At the rVV10 level, As2OSeS (No. 1) shows a formation energy from the elements of -0.5 eV atom⁻¹.

According to SevenNet-0 (machine-learned potential), Cu2InGaSe2S2 (Fmm2) has a cell volume per atom of 22 Å³/atom.

At the r2SCAN level, LaPd2Cd (No. 166) shows a DOS within ~0.2 eV of EF of 0.494 states/eV per atom, a mean magnitude of the group velocity on the Fermi surface of 5.298 10⁵ m/s, a direction-averaged ωp of 4.738 eV, an intraband plasma energy for polarisation parallel to the basal plane of 5.354 eV, an unscreened plasma frequency along c of 3.164 eV and an orientation-averaged ρλ product of 14.46 10⁻¹⁶ Ω m².

According to r2SCAN, CeCuAl3 (No. 42) has a net magnetization of 0.2 μB per atom.

At the LDA level, fluorite-type nickel disilicide shows a lowest ω_opt(Γ) (< 0 if imaginary) of 314.4 cm^-1.

According to HSE06, CaHe2ZrF6 (Fm-3m) has a computed minimum direct band gap of 9.248 eV.

At the PBE0 level, NaIrTe2 (No. 194) (ε_biax = -1.5% in the (0001) plane) shows a computed minimum direct band gap of 2.135 eV, an E(ε) − E(0) of 5.362 meV per atom and an average in-plane stress (tensile positive) of -2.221 GPa.

According to HSE06, GaAuO3 (No. 65) has a computed electronic band gap of 2.7 eV.

According to HSE06, Mg2CdHgS2Se2 (No. 25) (ε_biax = +1.5% in the (010) plane) has a computed minimum direct band gap of 2.044 eV.

According to r2SCAN+D3(BJ), MgO (I4/m) has a lowest ω_opt(Γ) (< 0 if imaginary) of 117.1 cm^-1, an average electronic part of the relative permittivity of 2.534, a long-wavelength refractive index n∞ averaged over polarisation directions of 1.592 and a ne − no of 0.011. Experimentally, MgO (Fm-3m) has an electronic permittivity of 2.95 (table mostly at 300 K) and a refractive index of 1.735 (at 589 nm).

According to BEEF-vdW, Ca2AuO2Br (No. 166) has an effective mass of electrons of 0.69 m₀.

At the r2SCAN level, KZnSO4F (No. 15) shows an effective mass of electrons of 0.53 m₀.

At the PET-OMat-S (machine-learned potential) level, Al3P2As (No. 119) (ε_biax = +1.5% in the (001) plane) (remark: without LO-TO splitting) shows a maximum zone-center phonon frequency (no LO-TO splitting) of 421 cm^-1.

At the PET-OMat-S (machine-learned potential) level, RhNi7 (No. 225) (remark: without LO-TO splitting) shows a maximum zone-center phonon frequency (no LO-TO splitting) of 299 cm^-1.

At the PET-MAD-S 1.6 (machine-learned potential) level, LaZrCu2Ga2 (No. 187) shows an arithmetic mean of the Voigt and Reuss shear moduli of 40.25 GPa, a Hill-averaged Young's modulus of 104.2 GPa, a stiffness matrix element C11 of 161.0 GPa, a stiffness matrix element C12 of 60.85 GPa, a stiffness matrix element C13 of 52.22 GPa and a stiffness matrix element C33 of 117.1 GPa.

At the HSEsol level, Co3Ni (No. 221) shows a net magnetization of 1.5 μB per atom.

At the HSE06+D3 level, rhombohedral elemental selenium (No. 148) (pressure: 4 GPa) shows a volumetric strain of -21.39 %.

According to r2SCAN, Rb3K2AgSb2 (R-3m) has a cell volume per atom of 39 Å³/atom.

At the PBEsol level, CsRb2SbF6 (No. 146) shows a Debye temperature from elastic constants of 159.4 K.

According to rVV10, Zn2SCl2 (No. 164) has a stiffness matrix element C33 of 44.20 GPa and a stiffness matrix element C44 of 8.82 GPa.

According to MACE-MPA-0 (machine-learned potential), ZrWTiN2 (No. 9) has a cell volume per atom of 12 Å³/atom.

At the HSE06 level, Ca2PtAuP2 (No. 187) (ε_biax = +1.5% in the (001) plane) (remark: without LO-TO splitting) shows a maximum zone-center phonon frequency (no LO-TO splitting) of 304 cm^-1.

At the MACE-MPA-0 (machine-learned potential) level, Na3MoO3F3 (R3) shows a cell volume per atom of 14 Å³/atom. In the lab, it shows a volume of 13.31 Å³/atom (diffraction).

At the mBJ level, YAgS2 (No. 5) shows an effective mass of electrons of 0.58 m₀.